* orthorhombic TaWV2S8 in Pmm2, orthorhombic, spin-paired calculation: r2SCAN+D3(BJ) mean density of states in a window of roughly ±0.4 eV centred on E_F 0.542 states/eV per atom, energy relative to the solution obtained from ferromagnetic initial spins 130.4 meV per V atom
* cubic Ni2CuIn in Fm-3m, cubic: PET-OMat-S (machine-learned potential) formation energy from the elements -0.05 eV atom⁻¹
* SiC in P3m1: MACE-MPA-0 (machine-learned potential) mean atomic volume 10.6 A^3/atom [lab value: SiC (R3m): volume = 10.34 Å³/atom (diffraction)]
* monoclinic Li2PbGeS3Se in Cm, monoclinic: WC (remark: doubtful: it includes the strain energy of another functional's geometry) formation energy from the elements -0.85 eV atom⁻¹
* tetragonal BaPtZnGa2 in I-4m2, tetragonal: DFT-PBEsol calculated VBM–CBM gap 0.00 eV
* orthorhombic CaCoRh4P2 in Immm, orthorhombic: DFT-PBEsol mean atomic volume 14.4 A^3/atom
* Sc3BiTe5Se in P21/m: hybrid DFT (HSE06) calculated lowest direct band-gap energy E_dir 1.054 eV
* Sn3Si5 in Pmm2: r2SCAN0 calculated VBM–CBM gap 1.08 eV